Simulation summary

Au₁₂ZnIn₃ [No. 25] / DFT (r2SCAN) / bulk modulus: 128 GPa
NbCoSn [No. 216] / r2SCAN+rVV10, averaged at 300 K / mean hole mass: 1.19 mₑ
(0001)-oriented η-TiNi₃ surface / RPBE / adsorption energy of O by RPBE: -0.82 eV
Pd2Bi [I4/mmm] / DFT (r2SCAN) / net magnetic moment: 0.00 μB/atom
LaPd₂Cu [No. 62], neutral vacancy on the Cu sublattice, Cu-rich conditions / DFT (r2SCAN) / formation energy: 0.67 eV
Na5H13C4P2O16 [C2/c] / DFT (r2SCAN) / volume: 10.0 Å³/atom; vs observed: volume 10.11 Å³/atom (diffraction)
Mg₂ZnO₃ [No. 164], interstitial S / the study of a defect (r2SCAN, against HSE06's band edges) / defect's formation energy in mid-gap, under the growth that favours it: 6.13 eV / interstitial's formation energy in mid-gap, from its element: 5.41 eV
ZnTiNb2O8 [P2] / hybrid DFT (HSE06) / calculated least direct gap: 4.21 eV
CaAs2P [P-1] / DFT (r2SCAN) / density: 4.09 g/cm³ / energy above competing phases: 5 meV/atom / cohesive energy: 3.50 eV/atom
LiYB [Cmcm] / DFT (r2SCAN) / density: 3.08 g/cm³ / energy above competing phases: 24 meV/atom / cohesive energy: 4.25 eV/atom / states at Fermi level: 0.56 per eV per atom
(303̄1)-oriented NaAg₅ surface [No. 191] / DFT (r2SCAN) / surface energy: 0.77 J/m2
LaScSi3 [Cmcm], (131) surface / r2SCAN+rVV10 / surface energy: 1.04 J/m2